First-principles data

cubic AlVO₄ (aluminum vanadate) (space group F-43m), at 4.5 gigapascals by hybrid DFT (HSE06) => theoretical minimum vertical band gap 5.431 eV
cubic CoZrAs (space group F-43m), (001) in-plane biaxial strain of -1.2% by r2SCAN-L => theoretical minimum vertical band gap 2.007 eV
monoclinic Ge₃S₅Se (space group Cm), (001) in-plane biaxial strain of +2% by DSH => theoretical minimum vertical band gap 1.317 eV
orthorhombic BN (boron nitride) (space group Fmm2), (010) in-plane biaxial strain of -1% by hybrid DFT (HSE06) => theoretical minimum vertical band gap 6.029 eV [measured: BN (hexagonal (layered), P63/mmc): smallest direct gap 6.42 eV (film, 300 K, photocurrent excitation spectroscopy)]